First-principles data

* K2CoO2 in #14: r2SCAN+U cell volume per atom 19.1 Å3/atom
* SrBiSbO6 in #149: r²SCAN cell volume per atom 15.3 Å3/atom
* Ho2Se3 in Fddd: r2SCAN+rVV10 cell volume per atom 27.8 Å3/atom
* Sr15Ta15BO45 in C2/m, no spin: r²SCAN cell volume per atom 12.8 Å3/atom
* Cu3InTe4 in #115: r2SCAN+rVV10 cell volume per atom 27.0 Å3/atom
* BaCu2O2 in #141: r²SCAN cell volume per atom 16.5 Å3/atom [measured: volume = 16.48 Å³/atom (diffraction)]
* Sc2AgAl in P4/mmm: r²SCAN cell volume per atom 19.7 Å3/atom
* pyrochlore scandium pyrogermanate: HSEsol cell volume per atom 9.8 Å3/atom
* ζ-Ta4C3 in #166: r²SCAN cell volume per atom 12.3 Å3/atom
* Be8HgCd7Ge16P32 in I-4: r2SCANh cell volume per atom 19.8 Å3/atom
* GaTi7F24 in #2: r2SCAN+U cell volume per atom 13.5 Å3/atom
* CaLa5Sn3 in Pnma: r²SCAN cell volume per atom 34.8 Å3/atom